DFT results

With r2SCAN, we obtain for Pd13Ge2 in P-1 a bulk modulus B of 167 GPa.
Calculations on Ge(SeO$_4$)$_2$ in C2/c with r²SCAN+rVV10 yield a bulk modulus B of 22 GPa.
Calculations on R-phase BFO with r2SCAN yield a bulk modulus B of 109 GPa. In experiments on BiFeO3 (R3c), the bulk modulus is 100 GPa (powder, synchrotron XRD in a diamond anvil cell at room temperature).
Calculations on Ag$_2$HgGeTe$_4$ in I-4 with r²SCAN+rVV10 yield a bulk modulus B of 46 GPa.
Calculations on Sr$_3$Ni$_7$N$_4$ in Immm with PBEsol yield a bulk modulus B of 115 GPa.
Calculations on Sb$_2$TeCl in R-3m with r²SCAN+rVV10 yield a bulk modulus B of 24 GPa.
Calculations on half-Heusler ScNiSb in F-43m with r2SCAN yield a bulk modulus B of 113 GPa.
With r²SCAN+U+rVV10, we obtain for Li$_5$Cu$_2$Fe$_5$O$_{12}$ in C2 a bulk modulus B of 141 GPa.
Calculations on Nd$_{11}$Au$_4$In$_9$ in Cmmm with r2SCAN yield a bulk modulus B of 62 GPa.
With r²SCAN+rVV10, we obtain for ZnBe$_3$Te$_4$ in I-42m a bulk modulus B of 59 GPa.
Calculations on ZrTiC in Imma with r2SCAN yield a bulk modulus B of 137 GPa.
Calculations on L12 yttrium trialuminide with r2SCAN yield a bulk modulus B of 82 GPa.
Calculations on Li$_2$VF$_4$ in Imma with r²SCAN+U yield a bulk modulus B of 63 GPa.
Calculations on Na2SiS3 in Cmc21 with r²SCAN+rVV10 yield a bulk modulus B of 34 GPa.
Calculations on HfWO$_4$ in I4$_1$/amd with r²SCAN+U yield a bulk modulus B of 287 GPa.
Calculations on SrCaZn3 in Cmcm with r²SCAN+rVV10 yield a bulk modulus B of 38 GPa.